Simulation summary

Task: estimate the PBE result for AlGaO3 [R-3].
Answer: calculated energy gap 4.04 eV
In experiments on AlGaO3 (alloy, R-3c), the band gap is 6.45 eV (film, XPS energy-loss onset).

Q: What does HSE03 give for the (110) surface of TlPbI3 [Cmcm] (17.5 Å film)?
A: The calculated energy gap is 2.86 eV.
Measurements on bulk TlPbI3 (Cmcm) find a band gap of 2.25 eV (single crystal).

Q: What does HSE06@PBE give for a free-standing 2D crystal of β-indium monoselenide [P6_3/mmc] (1-layer-thick film)?
A: The calculated energy gap is 2.29 eV.
When bulk InSe (P63/mmc) is measured, the band gap is 1.27 eV (300 K, optical absorption).

Task: estimate the HSE06@PBE result for ferroelectric orthorhombic zirconium dioxide.
Answer: calculated energy gap 5.93 eV
Measurements on ZrO2 (phase not stated) find a band gap of 5.8 eV.

Q: What does HSE06@PBE give for a (1 1 0) slab of lithium zinc nitride [F-43m] (d_slab = 10.3 Å)?
A: The calculated energy gap is 1.69 eV.
In experiments on bulk LiZnN (F-43m), the band gap is 1.91 eV (at an unstated temperature).

Task: estimate the WC+SOC result for a (1 1 1) slab of fcc ruthenium metal (d_slab = 15.2 Å).
Answer: calculated energy gap 0.00 eV
When bulk Ru (hexagonal, P63/mmc) is measured, the band gap is 0 eV (a metal, no gap).

Q: What does PBE give for a (0 0 1) slab of SZO [Pnma] (d_slab = 8.6 Å)?
A: The calculated energy gap is 3.55 eV.

Task: estimate the HSE06@PBE result for Zn2Cd4Te5S [P1].
Answer: calculated energy gap 1.51 eV